Simulation summary

r2SCAN+SOC gives the (11-20) surface of Ag3Te in P63/mmc (9.2 Å film) a theoretical energy band gap of 0.00 eV.
DD-r2SCANH predicts that zirconium incorporated on the bismuth sublattice in AgP2BiS6 in No. 2 (1 in every 4 substituted) (remark: doubtful) has a theoretical largest energy gap near the Fermi level of 1.180 eV. In the lab, undoped AgP2BiS6 (P-1) shows a band gap of 1.7 eV (powder, 295 K, diffuse reflectance).
hybrid DFT (HSE06) predicts that the (11-20) surface of Au2SnSb in R-3m (8.1 Å film) has a work function of 4.58 eV.
DFT (r2SCAN) gives the Cu2GeS2Se(010) surface in No. 44 (thickness t = 22.4 Å) a conduction band minimum below the vacuum level of 4.63 eV.
hybrid DFT (HSE06) gives the neutral tellurium vacancy (site 1 of 2) in GaSc4Te2Se in No. 10 (relative to the pure elements, supercell of 32 atoms) (remark: doubtful: it includes the strain energy of another functional's geometry) a formation energy E_f of 3.80 eV.
HISS predicts that In substituting for Cu in triclinic CuWO4 in P-1 (1 in 4) (remark: not the ground state; doubtful) has a theoretical largest energy gap near the Fermi level of 1.717 eV. In the lab, undoped CuWO4 (triclinic, wolframite-related, P-1) shows a band gap of 2.3 eV (300 K, optical absorption).
DFT (LDA) gives bromine incorporated on the iodine sublattice (next to 3 Mg) in VMg2I6 in No. 2 (1 in every 24 substituted) (remark: doubtful: it includes the strain energy of another functional's geometry) a substitutional energy of -0.50 eV.
HISS gives Ir substituting for Ta (site 2 of 2) in SrTa4O11 in P6322 (1 in 8) (remark: doubtful) a theoretical largest energy gap near the Fermi level of 3.115 eV.
DFT (r2SCAN) gives arsenic incorporated on the oxygen sublattice (5-fold site) in ReCs3O4 in No. 44 (6.25% As doping) a M_tot per cell of 0.999 μ_B and a maximum spin magnetic moment on a single atom of 0.628 μ_B.
hybrid DFT (HSE06) gives the neutral silicon vacancy (14-fold site) in MoHfSi4 in No. 123 (cell size N_atoms = 24) a density of electronic states g(E) within roughly 0.4 eV on either side of the Fermi level of 0.296 states/eV per atom.
r2SCAN+rVV10 gives cobalt incorporated on the copper sublattice in CuLuAs2 in No. 129 (1 in every 8 substituted) (remark: doubtful: it includes the strain energy of another functional's geometry) a substitutional energy of 0.38 eV.
HSE12s predicts that the Mo5Ta2(10-11) surface in No. 166 (thickness t = 3.8 Å) has a density of electronic states g(E) within roughly 0.2 eV on either side of the Fermi level of 0.933 states/eV per atom.
LAK gives the Sn4PbSeTe4(100) surface in No. 139 (thickness t = 8.8 Å) a VBM depth below vacuum of 4.43 eV.
rev-vdW-DF2 predicts that a neutral hydrogen interstitial defect in Sb4Se3 in No. 166 (selenium-rich, 28 atoms/cell) has a formation energy E_f of 1.02 eV.
DFT (LDA) predicts that the PtSnO4(110) surface in No. 109 (thickness t = 9.3 Å) has a theoretical energy band gap of 0.20 eV.
DFT (PBEsol) predicts that Ni substituting for Co (site 2 of 3) in Ti3IrCo2 in P-3m1 (1 in 12) has a unit-cell edge length a of 4.238 Å, a c-axis lattice parameter of 10.41 Å, an average bond length at the dopant site (14 nearest neighbors) of 2.806 Å and a volumetric strain based on volume per atom of 0.112 %.
HISS predicts that ruthenium incorporated on the iridium sublattice in AlIrF6 in No. 148 (1 in every 4 substituted) (remark: doubtful) has a theoretical largest energy gap near the Fermi level of 4.117 eV.
DFT (r2SCAN) predicts that MnRaSbF in No. 129 (remark: not the ground state) has a magnetic moment per atom of 1.22 μ_B/atom.
hybrid DFT (HSE06) gives the (100) surface of BeZn2SSe2 in Imm2 (5.7 Å film) a surface energy of 0.42 J/m2.
DFT (r2SCAN) predicts that the V3Ti(001) surface in No. 63 (thickness t = 4.2 Å) has a density of electronic states g(E) within roughly 0.2 eV on either side of the Fermi level of 1.012 states/eV per atom.
r2SCAN+SOC predicts that the neutral phosphorus vacancy (site 2 of 2) in ordered TaAs0.4P0.6 in No. 187 (relative to the pure elements, supercell of 30 atoms) (remark: doubtful: it includes the strain energy of another functional's geometry) has a formation energy E_f of 4.81 eV.
r2SCAN+SOC gives BiCu4Au8 in No. 12 a density of electronic states g(E) within roughly 0.4 eV on either side of the Fermi level of 0.362 states/eV per atom.
SevenNet-l3i5 (machine-learned potential) predicts that Ca substituting for Mg in Mg2AuIn in P4/mmm (1 in 16) has a substitutional energy of -0.55 eV.
hybrid DFT (HSE06) predicts that Ca2Nb4IrPt3 in Amm2 (remark: doubtful: it relaxed to a cell whose proportions differ from the given one's by over 8%) has a volume of 21.0 Å³/atom.
DFT (PBEsol) predicts that ordered Ga0.125Al0.875As in No. 25 has a volume of 22.9 Å³/atom.
DFT (LDA) gives NbSi7N8O4 in No. 1 (near configuration) (remark: doubtful: it includes the strain energy of another functional's geometry) an E(pair) − E(isolated defects) of -1.369 eV.
HSE06+D3(BJ) gives a sheet of ordered NiSe1.5S0.5 in No. 12 (1L) a theoretical energy band gap of 0.43 eV.
DFT (PBEsol) predicts that Sb4Te4SeS3 in No. 1 has a polycrystalline transverse sound velocity of 1.444 km/s and a Debye temperature from elastic constants of 157.1 K.
hybrid DFT (HSE06) gives the Zn5NbHf4(101) surface in No. 123 (thickness t = 9.8 Å) a density of electronic states g(E) within roughly 0.2 eV on either side of the Fermi level of 0.612 states/eV per atom.
HSEsol predicts that the (100) surface of GeSc2Te4 in I-4m2 (14.6 Å film) has a theoretical E_g^dir of 1.217 eV.
hybrid DFT (HSE06) predicts that ZnTiSc2N in No. 10 has a density of electronic states g(E) within roughly 0.4 eV on either side of the Fermi level of 0.344 states/eV per atom.
HISS predicts that TiSbTe in Immm has a theoretical energy band gap of 0.00 eV.